Calculated properties

With DFT-r2SCAN, we obtain for NaCl-type ZnS (started as R-3m) a volume of 16.2 Å³ per atom. In experiments on ZnS (8-layer polytype, P63mc), the volume is 19.71 Å³/atom (diffraction).

With HSEsol, we obtain for IrCsF6 (R-3m) (+1.5% uniaxial strain along [0001]) a largest spin moment on one atom of 1.383 μB.

With DFT-HSE06, we obtain for Cd2Pb3Te5 (R-3m) a calculated band gap of 0.27 eV.

Calculations on Cd5ZnS2Te4 (Cm) with DFT-PBEsol yield a volume of 29.7 Å³ per atom.

Calculations on FeSi5 (I4/mcm) (-3% biaxial strain in the (001) plane) with r2SCAN+rVV10 yield a calculated band gap of 0.00 eV.

With DFT (LDA), we obtain for C6H9N3S2 (P21) (+1.2% biaxial strain in the (001) plane) an electron effective mass of 2.52 electron masses.

With DFT-PBEsol, we obtain for KB2AsO6 (R-3) an electron effective mass of 1.05 electron masses.

Calculations on TaRbI6 (R-3m) with DFT-HSE06 yield a calculated band gap of 1.86 eV.